Computed values

When GaCl3 (C2/m) is measured, the volume is 29.31 Å³/atom (diffraction).
Q: What does r2SCAN+rVV10 give for GaCl3 (space group C2/m)?
A: The volume is 28.4 Å³/atom.

Q: What does DFT-r2SCAN give for TiIrPdAl (space group I-4m2)?
A: The absorption of a small sphere in water (400 to 700 nm) is 9.6 μm²/μm³ and the absorption of a small sphere in water (700 to 1350 nm) is 3.4 μm²/μm³.

Q: What does r2SCAN+U give for FeScF$_{6}$ (space group R-3, no. 148)?
A: The shear modulus is 29.7 GPa, the Young's modulus is 55.3 GPa, the Poisson ratio is -0.07, the density is 3.18 g/cm³, the hydrostatic bulk modulus is 11.1 GPa and the universal anisotropy index is 4.5.

Task: estimate the DFT-r2SCAN result for FeRhPd2 (space group P4mm).
Answer: colour CIELAB (L*) 85, colour CIELAB (a*) -1, colour CIELAB (b*) 3 and colour CIELAB (C*) 3